First-principles data

CuGaI4 (I-4, tetragonal), at 1.5 GPa; PBEsol (remark: without LO-TO splitting); highest zone-center phonon frequency: 216 cm⁻¹
TiAg (Pmma, orthorhombic), +1.2% biaxial strain in the (010) plane; PET-OMat-S (machine-learned potential); lowest optical phonon at the zone centre (negative if imaginary): 84.83 cm⁻¹
La2Ni4AsPN2 (Amm2, orthorhombic); r2SCAN; formation energy: -0.89 eV per atom
Cs2CaMgSb2 (P-4m2, tetragonal), on the lattice of Cs2CaMgBi2; HSE06; calculated band gap: 1.64 eV
BaSnN2 (I-42d); SOGGA; lowest optical phonon at the zone centre (negative if imaginary): 97.20 cm⁻¹; mean electronic relative permittivity: 7.063; long-wavelength refractive index (mean over directions): 2.658
Lu2SSe2 (Immm, orthorhombic); PBEsol; mean electron effective mass: 0.33 electron masses
ordered Ba2Zn0.5Cd0.5 (Cmmm, orthorhombic), -3% biaxial strain in the (001) plane; PBEsol; lowest optical phonon at the zone centre (negative if imaginary): 38.18 cm⁻¹
GaGeO3 (P-31m, trigonal), -1.2% uniaxial strain along [11-20]; SevenNet-0 (machine-learned potential); energy relative to the unstrained cell: 0.972 meV/atom; uniaxial stress, positive in tension: -1.997 GPa
Pb5Si3 (P-43m, cubic); SOGGA; calculated band gap: 0.00 eV
NaLi2YSb2 (P-3m1, trigonal); PBEsol; density of states within about 0.2 eV of the Fermi level: 0.075 states/eV per atom; shear modulus (Hill average): 35.66 GPa; Young's modulus (Hill average): 83.56 GPa; elastic constant C11: 98.63 GPa; elastic constant C12: 19.46 GPa; elastic constant C13: 21.04 GPa
In2Al3GaAs4P2 (Cm, monoclinic); PBEsol; bulk modulus: 69 GPa
Y2AlSi2 (Immm, orthorhombic), +1% biaxial strain in the (001) plane; HSE06; volume: 20.5 Å³ per atom [experiment: unstrained Y2AlSi2 (Immm): volume 20.17 Å³/atom (diffraction)]